Simulation summary

* HfTi7N8O4 in Imm2: mTASK (remark: doubtful) directionally averaged hole effective mass (harmonic mean) 0.664 m₀
* U2RuGa8 in P4/mmm, tetragonal: r2SCAN (remark: not the ground state; doubtful) largest atomic spin magnetic moment 2.278 μB
* AgAu3O4 in P-1, triclinic, P-1 order with 43% unlike pairs: LDA (remark: doubtful: it includes the strain energy of another functional's geometry) E_rel (reference: P-1 ordering, 46% unlike pairs) -8.679 meV atom⁻¹
* silver antimony telluride in Cmmm, orthorhombic, on the lattice of AuSbTe2: PET-MAD-S 1.6 (machine-learned potential) bulk modulus 59 GPa; vs observed: AgSbTe2 (rocksalt (B1), disordered Ag/Sb, Fm-3m): bulk modulus 45 GPa (powder, 300 K, high-pressure X-ray diffraction)
* TeO2Cl2 in Fdd2, orthorhombic: r2SCAN+D3(BJ) ρ_calc 3.181 g cm⁻³, average nearest-neighbor distance 1.988 Å, cell length a 10.62 Å, unit-cell edge length b 13.93 Å, length of lattice vector c 6.505 Å, average nearest-neighbor distance at the 2-coordinate Te site 1.783 Å
* Li9NTe3 in Pm-3m, cubic: PBEsol c44 31.23 GPa, median energy of optical excitations 4.974 eV, Poisson's ratio (Voigt–Reuss–Hill average) 0.199, longitudinal wave velocity of the polycrystalline aggregate 4.609 km/s, isotropic aggregate VS 2.825 km/s, Debye characteristic temperature from elastic data 362.0 K
* Mg2HfBiO6 in R3, rhombohedral, +1.2% biaxial strain in the (0001) plane: r2SCAN calculated VBM–CBM gap 0.00 eV
* La3YAu4Sn4 in C2/m, monoclinic: PET-OMat-S (machine-learned potential) Voigt–Reuss–Hill shear modulus 32.15 GPa, Hill Young's modulus EH 83.40 GPa, Poisson's ratio (Voigt–Reuss–Hill average) 0.297, longitudinal wave velocity of the polycrystalline aggregate 3.445 km/s, isotropic aggregate VS 1.852 km/s, Debye characteristic temperature from elastic data 207.5 K
* Ti6Al2PN in C2/m: r2SCAN+SOC (remark: doubtful: it includes the strain energy of another functional's geometry) formation enthalpy -0.86 eV atom⁻¹
* C10H8N2S in P-1, at 1.5 GPa: r2SCAN+D3(BJ)-ATM effective mass of electrons 2.40 m₀
* C12H14N4O6Zn in P-1, triclinic: PBEsol+D3 calculated VBM–CBM gap 2.39 eV
* YZrTaO6 in P-31c, trigonal: SevenNet-l3i5 (machine-learned potential) c44 73.84 GPa, Poisson's ratio (Voigt–Reuss–Hill average) 0.293, longitudinal wave velocity of the polycrystalline aggregate 6.189 km/s, isotropic aggregate VS 3.347 km/s, Debye characteristic temperature from elastic data 465.7 K
* In7AlP8 in Amm2: r2SCAN+D3(BJ) (remark: without LO-TO splitting) highest-frequency Γ mode without LO–TO splitting 410 cm^-1
* ScRhCoSi2 in C2, monoclinic: PBEsol (remark: doubtful: it relaxed to a cell whose proportions differ from the given one's by over 8%) formation enthalpy -0.95 eV atom⁻¹
* Zn3Sn3S4Se2 in C2/m: PBEsol electronic DOS in a window of about ±0.4 eV centered on the Fermi energy 0.142 states/eV per atom
* RbNaGeF6 in P312, trigonal: PBEsol bulk modulus 24 GPa
* Mg2CoSn in P63/mmc, hexagonal: PBEsol cell length a 4.382 Å, length of lattice vector c 8.584 Å, ρ_calc 5.263 g cm⁻³, average nearest-neighbor distance 2.663 Å
* MgHgSi2As4 in Aem2: PBEsol ρ_calc 5.075 g cm⁻³, average nearest-neighbor distance 2.396 Å, cell length a 8.297 Å, unit-cell edge length b 8.153 Å, length of lattice vector c 11.24 Å
* Ta4CrW3N4 in I4mm, tetragonal, -1.5% biaxial strain in the (001) plane: PBEsol+DMFT largest long-lived d-shell local moment in the paramagnetic state 0.125 μB, maximum equal-time d-shell moment 1.842 μB, mass enhancement factor 1.061
* Ni3Ag in Pmm2, orthorhombic: r2SCAN atomic volume 12.3 Å^3/atom
* LaIn3 in Pm-3m, cubic: PBEsol ρ_calc 7.688 g cm⁻³, average nearest-neighbor distance 3.330 Å, cell length a 4.709 Å, average nearest-neighbor distance at the 12-coordinate La site 3.330 Å; vs observed: a = 4.739 Å
* Fe7V6 in R-3m: PET-OMat-S (machine-learned potential) Voigt–Reuss–Hill shear modulus 85.55 GPa, Hill Young's modulus EH 219.8 GPa, c11 308.5 GPa, c12 119.2 GPa, c13 104.0 GPa, c33 266.7 GPa
* niobium diarsenide in C2/m, monoclinic, started as C2: MACE-MPA-0 (machine-learned potential) bulk modulus 141 GPa
* RbVBr6 in F-43m, cubic, on the lattice of CsVBr6: HSEsol calculated smallest valence-to-conduction band gap at the same k-point 1.419 eV, median energy of optical excitations 3.645 eV
* BaAgCrTe3 in P21/m, monoclinic, spins ferromagnetic: HSE03 largest atomic spin magnetic moment 3.441 μB
* rhombohedral S in R-3, -0.75% biaxial strain in the (11-20) plane: DD-r2SCANH calculated smallest valence-to-conduction band gap at the same k-point 4.142 eV, median energy of optical excitations 8.180 eV
* C30H20OTe in P-1, triclinic: rVV10 ρ_calc 1.657 g cm⁻³, average nearest-neighbor distance 1.180 Å, cell length a 8.734 Å, average Te-site bond length (first coordination sphere) 1.859 Å
* Rh7Co in Fm-3m: HSE06 (remark: not the ground state) calculated VBM–CBM gap 0.00 eV
* Pt5Ag in P4/mmm, tetragonal, -0.8% biaxial strain in the (100) plane: r2SCAN calculated VBM–CBM gap 0.00 eV
* SrCa2Cr3Ni3P6 in F222, orthorhombic, at 9 GPa: CHGNet 0.3.0 (machine-learned potential) atomic volume 14.3 Å^3/atom
* NaBiSn2O6 in C2/m: MACE-MPA-0 (machine-learned potential) bulk modulus 48 GPa
* CdCr2VO6 in R3, rhombohedral, +3% uniaxial strain along [11-20]: HSEsol net spin moment 0.70 μB/atom